Simulation summary

crystal  space group  system  method  remark  V/N [Å^3/atom]  expt.
ScPtCuSn  F-43m  -  LAK  -  17.6  -
Se4 Sn2 Te2 V1  P3m1  -  rev-vdW-DF2  -  25.5  -
Rb1 Te1  P-62m  at 0.5 GPa  PET-OMat-S (machine-learned potential)  -  47.4  -
B2 RuAl  Pm-3m  +1.6% biaxial strain in the (110) plane  LAK  -  13.8  unstrained RuAl (Pm-3m): volume 13.39 Å³/atom (diffraction)
Al2 B1 In2 N5  I-4m2  -  DFT-PBEsol  -  11.2  -
C3 Si1 Sn4  R3m  -  DFT (r2SCAN)  -  18.1  -
Al2 Y1 Zn3  Cmmm  -  DFT-PBEsol  -  17.2  -
ordered Sn1.5Si1.5N4  C2  +0.5% uniaxial strain along [001]  DFT-PBEsol  -  12.1  -
ordered CdSe0.25Te0.75  P3m1  -  DFT-PBEsol  -  32.8  -
C10H12N2O8S2  P-1  at 1.5 GPa  r2SCAN+rVV10  doubtful: the cell isn't fully relaxed  9.3  C10H12N2O8S2 (P-1) at ambient pressure: volume 10.53 Å³/atom (diffraction)
Au5 Pu1  P6/mmm  -  hybrid DFT (HSE06)  doubtful: the cell may not be fully relaxed  20.9  -
Lu3 N9 O1 Si5  Pbcm  -  DFT (r2SCAN)  -  11.6  -
Pt1 S3 Se3 Sn2  P3m1  -  MACE-MPA-0+D3(BJ) (machine-learned potential)  -  22.7  -
Al2 Te5 Zn2  P-3m1  -  rev-vdW-DF2  -  28.8  -
Cr1 Ir1 Pd6  P4/mmm  -  DFT-PBEsol  doubtful  14.3  -
C6H6N2O2Te  P-1  -  PET-OMat-S+D3(BJ) (machine-learned potential)  -  11.5  -
Be1 Mg1 O2  I-42d  -  DFT (LDA)  -  8.7  -
Ba1 O6 Rh1 Sb1  P-31c  -  MACE-MPA-0 (machine-learned potential)  -  16.3  -
Ag1 Al2 Au1 S4  P2221  -  PET-OMat-S+D3(BJ) (machine-learned potential)  -  20.7  -
Ge2 Nb1 Si4 W2  Fmm2  -0.75% uniaxial strain along [010]  PET-OMat-S (machine-learned potential)  -  14.5  -
ordered Ba0.5Sr0.5TiO3  Pmm2  -  DFT (r2SCAN)  -  12.4  -
fcc tantalum  -  -  EAM (force field)  -  17.7  Ta (P-421m): volume 18.44 Å³/atom (295 K, diffraction)
Pt5Sn2  P4/mmm  -  HISS  -  17.2  -
VTl2F4  I4/mmm  -2% biaxial strain in the (110) plane  DFT-PBEsol  -  16.4  -